## Ni3Sr4Sb (space group Pmm2, no. 25)
DFT (r2SCAN) results
calculated band gap: 0.00 eV

## InSe, sheet
vdW-DF-C09 results
hole mass (harmonic mean over directions): 4.044 m_e

## Sc2LuLa3O9 (space group P3m1, no. 156)
SevenNet-0 (machine-learned potential) results
volume: 14.1 Å³ per atom

## InGaNSb (space group Pmmm)
LDA (VWN) results
density of states within about 0.2 eV of the Fermi level: 0.566 states/eV per atom
mean Fermi velocity: 6.370 10⁵ m/s

## NiFe (space group P42/mmc), started as P42/mmc
MS-B86bl results
density of states within about 0.2 eV of the Fermi level: 0.562 states/eV per atom
spin polarisation near the Fermi level: -45.01 %
largest spin moment on one atom: 2.869 μB
observed: Fe0.5Ni0.5 (alloy, Fm-3m): ordered moment 2.6 μB (for Fe, neutron diffraction and magnetometry)

## americium oxychloride (space group P4/nmm, no. 129), under uniaxial strain of +0.75% in the [110] direction
hybrid DFT (HSE06) results
volume: 18.4 Å³ per atom
observed: unstrained AmOCl (P4/nmm): volume 18.08 Å³/atom (diffraction)

## TlAuPd2 (space group P4/mmm, no. 123)
DFT-PBEsol results
remark: doubtful
energy relative to the Fm-3m order: 33.79 meV/atom

## CuNCO (space group P2_1/m, no. 11)
rev-vdW-DF2 results
volume: 13.7 Å³ per atom

## CdCaO2 (space group P4/nmm, no. 129)
DFT (r2SCAN) results
lattice constant a: 3.369 Å
lattice constant c: 9.422 Å
density: 5.728 g/cm³
mean distance to the nearest neighbour: 2.333 Å

## Ni4CoMn3 (space group P4/mmm, no. 123), (001) plane strained biaxially by +1.5%
TASK results
density of states within about 0.2 eV of the Fermi level: 0.485 states/eV per atom
spin polarisation near the Fermi level: -47.06 %
largest spin moment on one atom: 3.695 μB

## brookite titanium dioxide, applied [010]–[001] shear of +6.75%
DFT (LDA) results
calculated band gap: 2.36 eV
observed: unstrained TiO2 (brookite, Pbca): band gap 3.1 eV

## Cu4PtAl3 (space group P2/m, no. 10)
DFT (r2SCAN) results
density: 8.416 g/cm³
mean distance to the nearest neighbour: 2.517 Å
lattice constant a: 5.384 Å
lattice constant b: 2.940 Å
lattice constant c: 6.617 Å
β of the conventional cell: 92.82 °

## LiAgBa2Te2F2 (space group P-4m2, no. 115)
DFT-PBEsol results
formation energy: -2.18 eV per atom

## Fe5Zn (space group Cmmm)
PBEsol+DMFT results
largest lasting moment of a d shell in the paramagnet: 2.001 μB
largest instantaneous moment of a d shell: 2.425 μB

## CrPd9Au2 (space group I4/mmm), I4/mmm order with 67% unlike pairs
DFT-PBEsol results
remark: doubtful
magnetic moment: 0.27 μB per atom

## RuK2F6 (space group P-3m1, no. 164)
DFT (LDA) results
density of states within about 0.2 eV of the Fermi level: 0.819 states/eV per atom
spin polarisation near the Fermi level: -100 %
largest spin moment on one atom: 1.496 μB